Computed values

Q: What does MACE-MPA-0 (machine-learned potential) give for hexagonal Nb₄InC₃ [P6₃/mmc]?
A: The enthalpy of formation is -0.53 eV atom⁻¹.

Q: What does PET-OMat-S (machine-learned potential) give for YScIn2N4 [R3m]?
A: The enthalpy of formation is -0.79 eV atom⁻¹.

Task: estimate the r2SCAN result for chalcopyrite-type CuPN₂ (remark: doubtful).
Answer: enthalpy of formation -0.33 eV atom⁻¹

Q: What does PBEsol give for a sheet of Cu4S3O?
A: The enthalpy of formation is -0.01 eV atom⁻¹.

Task: estimate the SevenNet-l3i5 (machine-learned potential) result for LiIr [P-6m2].
Answer: enthalpy of formation -0.26 eV atom⁻¹

Q: What does LDA give for orthorhombic Cs₂Pd₃Se₄ [Fmmm]?
A: The enthalpy of formation is -0.75 eV atom⁻¹.

Task: estimate the PBE result for tetragonal AgNbO₃ [P4/mbm] (remark: doubtful: it includes the strain energy of another functional's geometry).
Answer: enthalpy of formation -1.80 eV atom⁻¹

Q: What does AM05 give for ilmenite CdSnO3 [R-3]?
A: The enthalpy of formation is -1.39 eV atom⁻¹.

Q: What does PBEsol give for tetragonal Zn₃F₂Br₄ [I4/mmm]?
A: The enthalpy of formation is -1.25 eV atom⁻¹.

Task: estimate the LDA result for Al3InGaP3As2 [Pm] (remark: doubtful: it includes the strain energy of another functional's geometry).
Answer: enthalpy of formation -0.43 eV atom⁻¹

Task: estimate the PBEsol result for rhombohedral PtCdAl₄ [R3̄m].
Answer: enthalpy of formation -0.35 eV atom⁻¹

Task: estimate the PBE result for orthorhombic InAl₂GaSb₄ [Pmm2].
Answer: enthalpy of formation -0.14 eV atom⁻¹

Q: What does PBE give for orthorhombic Pd₂GeSi [Pmn2₁]?
A: The enthalpy of formation is -0.49 eV atom⁻¹.

Task: estimate the LDA result for rhombohedral ScAlO₃ [R3c].
Answer: enthalpy of formation -3.63 eV atom⁻¹

Task: estimate the PBEsol result for CdHg2Zn3Se3Te3 [P31m].
Answer: enthalpy of formation -0.33 eV atom⁻¹

Q: What does PBEsol give for LiCuS [P42/mmc]?
A: The enthalpy of formation is -0.73 eV atom⁻¹.

Task: estimate the PBEsol result for CoTa2O6 [C2/m].
Answer: enthalpy of formation -2.30 eV atom⁻¹

Task: estimate the SevenNet-0 (machine-learned potential) result for tetragonal Bi₂O₂S [I4/mmm].
Answer: enthalpy of formation -0.99 eV atom⁻¹

Q: What does r2SCAN give for rhombohedral Pb₅SSe₂Te₂ [R3m]?
A: The enthalpy of formation is -0.60 eV atom⁻¹.

Q: What does MACE-MPA-0 (machine-learned potential) give for trigonal CuInO₂ [P3m1]?
A: The enthalpy of formation is -1.00 eV atom⁻¹.

Task: estimate the PBE+D3 result for rhombohedral K₂SeBr₃Cl₃ [R3̄m] (remark: doubtful: it includes the strain energy of another functional's geometry).
Answer: enthalpy of formation -1.46 eV atom⁻¹

Task: estimate the PBE result for rhombohedral HgSnCO [R3m].
Answer: enthalpy of formation 0.13 eV atom⁻¹

Task: estimate the MACE-MPA-0 (machine-learned potential) result for rhombohedral CdSnGe₂Te₂ [R3m] (remark: doubtful: it includes the strain energy of another functional's geometry).
Answer: enthalpy of formation -0.04 eV atom⁻¹

Q: What does RPBE give for rhombohedral RuCu₄Al₁₀ [R3̄m] (remark: doubtful: it includes the strain energy of another functional's geometry)?
A: The enthalpy of formation is -0.20 eV atom⁻¹.

Measurements on SrHfO3 (Pnma) find a formation enthalpy of -3.697 eV/atom (298 K, Kubaschewski's thermochemical tables).
Task: estimate the PBE result for tetragonal SrHfO₃ (remark: doubtful: it includes the strain energy of another functional's geometry).
Answer: enthalpy of formation -3.44 eV atom⁻¹

Q: What does MACE-MPA-0+D3(BJ) (machine-learned potential) give for monoclinic BaNCSI [P2₁/m]?
A: The enthalpy of formation is -1.08 eV atom⁻¹.

Q: What does r2SCAN+D3(BJ) give for monoclinic InAlAsP [Cm] (remark: doubtful: it includes the strain energy of another functional's geometry)?
A: The enthalpy of formation is -0.50 eV atom⁻¹.

Task: estimate the PET-OMat-S (machine-learned potential) result for BaSrZnAs2 [P3m1].
Answer: enthalpy of formation -0.81 eV atom⁻¹

Task: estimate the PET-OMat-S (machine-learned potential) result for monoclinic InGa₅P₃Sb₃ [Pm].
Answer: enthalpy of formation -0.21 eV atom⁻¹

Task: estimate the r2SCAN+rVV10 result for hexagonal WMoSe₂Te₂ [P6̄m2].
Answer: enthalpy of formation -0.42 eV atom⁻¹

Task: estimate the MACE-MPA-0 (machine-learned potential) result for Ir3Co3Al2 [P-6m2].
Answer: enthalpy of formation -0.30 eV atom⁻¹

Task: estimate the PBEsol result for Ag2InGaSe4 [I-4] (remark: doubtful: it includes the strain energy of another functional's geometry).
Answer: enthalpy of formation -0.38 eV atom⁻¹